## Mg17GaAl11H (P1), spin polarisation off
r2SCAN results
V/N: 19.1 Å³/atom

## Mg6In2N (P4/mmm)
r2SCAN results
V/N: 18.9 Å³/atom

## LiTl3Mo2O8 (P63mc)
HSE06 results
V/N: 18.3 Å³/atom
observed: volume 17.64 Å³/atom (298 K, diffraction)

## Cu2GaBSe4 (I-4)
r2SCAN results
V/N: 19.3 Å³/atom

## Lu2Co3Al (R-3m)
r2SCAN results
V/N: 15.7 Å³/atom

## CuIn2PSe2 (I-4m2)
r2SCAN results
V/N: 25.0 Å³/atom

## La5AuTe4 (I4/m)
r2SCAN+rVV10 results
V/N: 33.0 Å³/atom

## Er5Rh2O12 (C2/m)
r2SCAN results
V/N: 12.7 Å³/atom

## Gd12BiTa3O28 (C2/m)
r2SCAN results
V/N: 13.8 Å³/atom

## Be16Ge8Si8P31N (P1)
r2SCANh results
V/N: 16.7 Å³/atom

## HgAu2SiTeS3 (Cm)
r2SCAN+rVV10 results
V/N: 23.9 Å³/atom

## Ta3O2 (Aem2)
r2SCAN results
V/N: 14.2 Å³/atom